Calculations on a nitrogen-on-oxygen substitution in magnesite (MgCO3) (on 1 of 18 sublattice sites) with DFT (PBEsol) yield a ΔE_sub of 4.5 eV.
With DFT (LDA), we obtain for an antimony-on-silicon substitution (next to 3 C and 1 Si) in rhombohedral ordered Ge1.5Si1.5C [R3m] (on 1 of 12 sublattice sites) (remark: doubtful: it includes the strain energy of another functional's geometry) a ΔE_sub of 1.2 eV.
With DFT (PBE), we obtain for a (110) slab of anatase TiO2 [I4_1/amd] (6.7 Å thick layer) an IP of 6.5 eV. Measurements on TiO2 (anatase, I41/amd) find an ionisation energy of 7.3 eV (valence band maximum relative to vacuum).
Calculations on the (10-10) surface of HfZrC2 [R-3m] (3.8 Å film) with DFT (PBEsol) yield an average nearest-neighbor distance of 2.161 angstrom, a film thickness measured between the outermost atomic centers of 2.325 angstrom and a shortest interatomic distance d_min of 2.133 angstrom.
With DFT (PBEsol), we obtain for the (010) surface of HfZr5N6 [C2/m] (4.8 Å film) an average nearest-neighbor distance of 2.199 angstrom, a film thickness measured between the outermost atomic centers of 3.063 angstrom and a shortest interatomic distance d_min of 2.188 angstrom.
Calculations on a (100)-oriented film of BaZn2Sn2 (≈7-Å-thick layer) with LDA+SOC yield a work function φ of 4.1 eV.
Calculations on the (101) surface of LaRu2P2 [I4/mmm] (3.8 Å film) with r2SCAN+rVV10 yield an average DOS within approximately ±0.2 eV of the Fermi level of 0.976 states/eV per atom.
With WC, we obtain for a (010) slab of monoclinic IrCS4 [P2_1/c] (11.3 Å thick layer) an average DOS within approximately ±0.2 eV of the Fermi level of 0.213 states/eV per atom.
Calculations on orthorhombic RuC2 [Pmmn] with DFT (PBEsol) (remark: without LO-TO splitting) yield an ω_max(Γ) of 1441 1/cm.
Calculations on Mn2Sb [P4/nmm] with DFT (PBEsol) (remark: not the ground state) yield an E_f of 0.1 eV atom⁻¹. In experiments on it, the formation enthalpy is -7.8 kcal/mol (298 K).
With DFT (PBEsol), we obtain for a (10-10) slab of wurtzite Si0.5Ge0.5 [P6_3mc] (10.2 Å layer with hydrogen surface passivation) a surface energy γ relative to the bulk crystal and gas-phase H2 of 0.243 J/m2.
Calculations on a neutral Al-on-Ga antisite in beta-GaAlO3 [C2/m] (30-atom cell) with HSE06@PBE yield a calculated widest DOS gap near the Fermi level E_F of 4.908 eV and a calculated occupied-unoccupied gap of 4.908 eV. When GaAlO3 (alloy, R-3c) is measured, the band gap is 6.45 eV (film, XPS energy-loss onset).
With PBE+D3(BJ), we obtain for SnMoS4 [P21/m] a V/N of 20 Å^3/atom.
With DFT (PBEsol), we obtain for calcite-type SrCO3 [R-3c] a volumetric mass density of 3.430 g/cc, an average nearest-neighbor distance of 1.538 angstrom, an a-axis lattice constant of 5.206 angstrom, a c-axis lattice parameter of 18.27 angstrom and an average distance from Sr to its 6 nearest neighbors of 2.507 angstrom. Experimentally, SrCO3 (Pnma) has a density of 3.7 g/cm³ (288 to 298 K).
With MACE-MPA-0 (machine-learned potential), we obtain for a neutral silicon-site vacancy in orthorhombic SrCaSi [Pnma] (24-atom host supercell, chemical potentials taken from the elemental phases) a ΔE_f of 2.2 eV.
Calculations on a lead-on-antimony substitution (site 3 of 4) in a sheet of SnGeSb4Te8 (x_Pb = 25%) with DFT (LDA) (remark: doubtful) yield a work function φ of 5.0 eV.
Calculations on the (11-20) surface of SnCd2Se2Te [P-3m1] (4.2 Å film) with PBE+D3 yield an IP of 5.3 eV.
Calculations on the (110) surface of NbW4 [I4/mmm] (9.0 Å film) with DFT (PBEsol) yield a work function φ of 4.8 eV.
With DFT (LDA), we obtain for a (110)-oriented film of ScTaGaAl (thickness t ≈ 7 Å (ordered-cell indices), In substitution at the outermost Al sites) an average DOS within approximately ±0.2 eV of the Fermi level of 0.910 states/eV per atom.
With revPBE+D3(BJ), we obtain for a (001) slab of tetragonal γ-LiAlO2 (4.7 Å thick layer) an electron affinity (EA) of 2.4 eV.
Calculations on a (100) slab of monoclinic Ti3Cr2N5 [C2/m] (17.0 Å thick layer) with DFT (PBEsol) yield an average DOS within approximately ±0.2 eV of the Fermi level of 0.368 states/eV per atom, a DOS spin polarization near E_F of -26.31 % and a max. atomic spin moment m_s of 1.741 Bohr magnetons.
With DFT (PBEsol), we obtain for a sheet of HfSSe an IP of 5.7 eV.
Calculations on a (001) slab of low cristobalite (SiO2) (8.8 Å thick layer) with DFT (r2SCAN) yield an electron affinity (EA) of 4.2 eV. Measurements on SiO2 (phase not stated) find an electron affinity of 0.9 eV.
Calculations on a (110) slab of tetragonal Ta2V [I4/mmm] (11.2 Å thick layer) with DFT (PBE) yield an average DOS within approximately ±0.2 eV of the Fermi level of 1.383 states/eV per atom.